## triclinic C<sub>3</sub>H<sub>14</sub>F<sub>5</sub>N (No. 2)
r²SCAN+rVV10 results
formation energy: -0.88 eV per atom

## cubic SrNiP (No. 198)
r²SCAN results
quadrupole coupling size (Ni): 7.16 MHz
highest NQR line (Ni): 3.58 MHz
field gradient Vzz (P): -0.39 ×10²¹ V/m²
field gradient's asymmetry (P): 0.00

## SrMnSn (P4/nmm)
r²SCAN results
volume: 28.1 Å³ per atom
experiment: volume = 28.01 Å³/atom (diffraction)

## monoclinic CaYRhGe<sub>2</sub> (No. 12)
r²SCAN results
mean Bader charge (Ca): 1.36 e
mean Bader charge (Y): 1.66 e
mean Bader charge (Rh): -1.16 e
mean Bader charge (Ge): -0.93 e

## cubic Cs<sub>2</sub>RbCeCl<sub>6</sub> (No. 225)
r²SCAN+U results
formation energy: -2.44 eV per atom

## orthorhombic Ti<sub>6</sub>MoNi<sub>5</sub> (No. 71)
r²SCAN results
volume: 13.8 Å³ per atom

## tetragonal Ba<sub>2</sub>Rh<sub>3</sub>PtSn<sub>4</sub> (No. 115)
r²SCAN results
electrons per atom (filled shells, Ba 5p): 6.0
band centre from the Fermi level (filled shells, Ba 5p): -13.34 eV
electrons per atom (filled shells, Rh 4d): 8.6
band centre from the Fermi level (filled shells, Rh 4d): -2.10 eV
electrons per atom (filled shells, Pt 5d): 9.1
band centre from the Fermi level (filled shells, Pt 5d): -3.35 eV

## monoclinic LaEr<sub>3</sub>S<sub>6</sub> (No. 11)
r²SCAN results
electron density of states mass: 0.78 m_e
effective density of conduction states at 300 K: 1.7e+19 per cm³
distance to the next conduction band: 0.64 eV
hole mass: 0.67 m_e
hole density of states mass: 0.84 m_e
effective density of valence states at 300 K: 1.9e+19 per cm³

## cubic InSnBi<sub>2</sub> (No. 225)
r²SCAN+rVV10 results
states at the Fermi level: 0.63 per eV per atom

## rhombohedral Rb<sub>8</sub>OBr<sub>3</sub>Cl<sub>3</sub> (No. 166)
r²SCAN+rVV10 results
field gradient Vzz (O): 0.014 ×10²¹ V/m²
field gradient's asymmetry (O): 0.00
quadrupole coupling size (O): 0.0084 MHz
highest NQR line (O): 0.0025 MHz
field gradient Vzz (Br): -1.35 ×10²¹ V/m²
field gradient's asymmetry (Br): 0.83

## ScMg2ZrAg2Au2 (P-4m2)
r²SCAN results
unscreened plasma energy of free electrons: 4.63 eV
least unscreened plasma energy over polarisations: 4.54 eV
lowest plasmon: 11.61 eV
plasmonic quality −ε1/ε2 at 633 nm: 0.27
sunlight absorbed by an opaque piece: 40 %
daylight through a 10 nm film: 39 %

## orthorhombic Ba<sub>4</sub>GaSbO<sub>8</sub> (No. 65)
r²SCAN results
electron effective mass: 0.45 electron masses

## monoclinic TlAsF<sub>4</sub> (No. 5)
HSE results
theoretical least direct gap: 5.78 eV
theoretical band gap with spin-orbit coupling: 5.51 eV
theoretical least direct gap with spin-orbit coupling: 5.60 eV

## tetragonal Ca<sub>2</sub>SeF<sub>2</sub> (No. 139)
r²SCAN results
distance to the next valence band: 1.24 eV

## cubic Cr<sub>4</sub>RhIr (No. 216)
r²SCAN results
states at the Fermi level: 0.54 per eV per atom

## Ba2CaPt7B2 (R-3m)
r²SCAN results
shear modulus: 54.1 GPa
Young's modulus: 143 GPa
Poisson ratio: 0.32
density: 13.2 g/cm³
hydrostatic bulk modulus: 130 GPa
universal anisotropy index: 0.42